Simulation summary

CuSiO₃ in Amm2, #38 by r2SCAN+U+rVV10 -> volume per atom 12.7 Å³/atom; vs measured: CuSiO3 (R-3): volume = 15.50 Å³/atom (diffraction)
Ca₄P₂Se in I4̄2d, #122 by DFT (r2SCAN) -> volume per atom 24.1 Å³/atom
RbKS₂ in P6̄2m, #189 by r2SCAN+rVV10 -> volume per atom 31.9 Å³/atom
Ti₂AuZnSb₃ in P4/mbm, #127 by r2SCAN+rVV10 -> volume per atom 19.8 Å³/atom